First-principles data

We ran r2SCAN meta-GGA on La2Ir4AsP3 [P-4m2] and found that its energy of formation is -1.0 eV per atom.
When V3Si (vanadium silicide) [I-42m] is calculated with r2SCAN meta-GGA, the energy of formation is -0.4 eV per atom. Measurements on V3Si (Pm-3n) find a formation enthalpy of -185.6 kJ/mol, or -0.4809 eV/atom (powder, calorimetry).
We ran r2SCAN meta-GGA on intermetallic CaZn6Ga2 [P4/mmm] and found that its energy of formation is -0.2 eV per atom.
When Cs3Sm2AcTe6 (cesium samarium actinium telluride) [C2/m] is calculated with r2SCAN+rVV10, the energy of formation is -1.7 eV per atom.
We ran r2SCAN meta-GGA on Sc2S [Pnma] and found that its energy of formation is -1.3 eV per atom.
We ran r2SCAN meta-GGA on intermetallic VMoPt2 [P4/mmm] and found that its energy of formation is -0.5 eV per atom.
When intermetallic Hf2MoIn [P4/mmm] is calculated with r2SCAN meta-GGA, the energy of formation is -0.3 eV per atom.
We ran r2SCAN meta-GGA on CaNi5 [P6/mmm] and found that its energy of formation is -0.1 eV per atom.
When intermetallic PtZnAl4 [I41/amd] is calculated with r2SCAN meta-GGA, the energy of formation is -0.5 eV per atom.
When MnVTe4 (manganese vanadium telluride) [P2/m] is calculated with r2SCAN+rVV10, the energy of formation is -0.4 eV per atom.
We ran r2SCAN meta-GGA on intermetallic Y2Rh2Ga [Immm] and found that its energy of formation is -0.9 eV per atom.
We ran r2SCAN meta-GGA on intermetallic YAu6Ga [C2/m] and found that its energy of formation is -0.4 eV per atom.
We ran r2SCAN+rVV10 on intermetallic YAgBi2 [P4/nmm] and found that its energy of formation is -0.5 eV per atom.
We ran r2SCAN meta-GGA on MgZn2Rh3O8 (magnesium zinc rhodium oxide) [R-3m] and found that its energy of formation is -1.5 eV per atom.
We ran r2SCAN meta-GGA on intermetallic MnCo2Al3 [P4/mmm] and found that its energy of formation is -0.5 eV per atom.
We ran r2SCAN+rVV10 on VSbTe4 [C2/m] and found that its energy of formation is -0.2 eV per atom.
We ran r2SCAN meta-GGA on LiCdF4 (lithium cadmium fluoride) [P-1] and found that its energy of formation is -2.2 eV per atom.
We ran r2SCAN meta-GGA on Ni3CoSe4 (nickel cobalt selenide) [P-43m] and found that its energy of formation is -0.3 eV per atom.
We ran r2SCAN+rVV10 on KSn2I6 (potassium tin iodide) [C2/m] and found that its energy of formation is -0.7 eV per atom.
When intermetallic Fe2Rh9Cu [P4/mmm] is calculated with r2SCAN meta-GGA, the energy of formation is 0.0 eV per atom.
When intermetallic Sc2MgPd4Zn [R-3m] is calculated with r2SCAN meta-GGA, the energy of formation is -0.8 eV per atom.
We ran r2SCAN meta-GGA on intermetallic Ni3Ir [Cmmm] and found that its energy of formation is 0.0 eV per atom.
We ran r2SCAN meta-GGA on intermetallic Sr3Ir4Zn4 [I-43m] and found that its energy of formation is -0.4 eV per atom.
When In2Ga3 [R-3m] is calculated with r2SCAN meta-GGA, the energy of formation is 0.1 eV per atom.